According to SOGGA11-X, orthorhombic LiSi2P3 (space group Imm2) (+1.5% shear strain between [001] and [100]) has a theoretical band gap of 2.62 eV.
At the SOGGA level, rhombohedral InAl3P2As2 (space group R3m) (at 2 GPa) shows a theoretical band gap of 1.08 eV.
According to LDA, trigonal SnZnS2 (space group P-3m1) has a theoretical band gap of 0.00 eV.
According to PBE0-1/3, rhombohedral CsScSeTe (space group R3m) has a theoretical band gap of 2.86 eV.
At the HSE12 level, tetragonal MgLaY (space group I4mm) (+2.25% shear strain between [110] and [001]) shows a theoretical band gap of 0.00 eV.
At the AM05 level, monoclinic Cu2CdSiSTe2Se (space group Cm) shows a theoretical band gap of 0.36 eV.
According to HISS, trigonal Cs3F2Br (space group P-3m1) (on the lattice of Cs3F2Cl) has a theoretical band gap of 6.10 eV.
According to HSE06, rhombohedral Ga2PAs (space group R-3m) has a theoretical band gap of 1.10 eV. In the lab, Ga2PAs (alloy, F-43m) shows a band gap of 2.0 eV (300 K).
According to HSE06, rhombohedral Cs2Ge2O3 (space group R-3m) (on the lattice of Cs2Sn2O3) has a theoretical band gap of 1.16 eV.
At the r2SCAN level, MgHgSn2P4 (space group I-4) (-0.8% uniaxial strain along [001]) shows a theoretical band gap of 0.94 eV.
According to HISS+SOC, orthorhombic LaY2In (space group Pmm2) has a theoretical band gap of 0.00 eV.
At the HSE06 level, tetragonal TaAsO5 (space group P4/nmm) (-3.6% uniaxial strain along [110]) shows a theoretical band gap of 5.74 eV.
At the v2-sregTM level, cubic MgPdTe (space group F-43m) shows a theoretical band gap of 0.00 eV.
At the r2SCAN+D3(BJ)-ATM+SOC level, Ta4ZnAlN2 (space group P-6m2) shows a theoretical band gap of 0.00 eV.
According to rVV10, monoclinic WSeTe (space group Pm) has a theoretical band gap of 0.91 eV.
According to HSE06, monoclinic CuSi2P3 (space group Cm) has a theoretical band gap of 0.29 eV.
According to r2SCAN+D3(BJ), monoclinic TiSnS2Se2 (space group Pm) (at 6 GPa) has a theoretical band gap of 0.00 eV.
At the r2SCAN level, tetragonal Na2HgS2 (space group I4/mmm) (on the lattice of Na2HgSe2) shows a theoretical band gap of 1.88 eV.
According to RS-DDH, Al2CO (space group P-4m2) (-1% biaxial strain in the (001) plane) has a theoretical band gap of 2.05 eV.
According to r2SCAN+D3(BJ)-ATM, Ga5BP6 (space group Pmm2) has a theoretical band gap of 1.20 eV.
According to LC-ωPBE, YVO4 (space group I41/amd) has a theoretical band gap of 9.88 eV. Experimentally, it has an optical gap of 3.78 eV (at an unstated temperature, by optical absorption, on a single crystal).
At the HSE06 level, Sr3GaO (space group Pm-3m) shows a theoretical band gap of 0.00 eV.
According to r2SCAN, tetragonal Ba2SrCaAg (space group P4/mmm) has a theoretical band gap of 0.00 eV.
At the HSE06 level, monoclinic Sn2GeSiO8 (space group C2/m) shows a theoretical band gap of 3.41 eV.
At the revM11 level, rhombohedral Pb3ZnS2Se2 (space group R3m) (on the lattice of Pb3CdS2Se2) shows a theoretical band gap of 5.72 eV.
According to PBEsol, monoclinic Cd2Hg3STe4 (space group Cm) (-0.8% uniaxial strain along [010]) has a theoretical band gap of 0.00 eV.
At the HSEsol level, ZrPtPb (space group F-43m) (on the lattice of ZrPtSn) shows a theoretical band gap of 1.15 eV.
At the r2SCAN+rVV10 level, monoclinic PtAl (space group C2/m) shows a theoretical band gap of 0.00 eV. In the lab, PtAl (P213) shows a band gap of 0 eV (a metal, no gap).
According to HSE06, trigonal CdHg5S2Te4 (space group P3m1) has a theoretical band gap of 0.00 eV.
At the r2SCAN level, PtNi2Ga (space group I-4m2) shows a theoretical band gap of 0.00 eV.
According to r2SCAN, rhombohedral Li4HgN2 (space group R-3m) has a theoretical band gap of 0.67 eV.
At the HSE03 level, orthorhombic MgHfAg4 (space group Cmmm) (at 3 GPa) shows a theoretical band gap of 0.00 eV.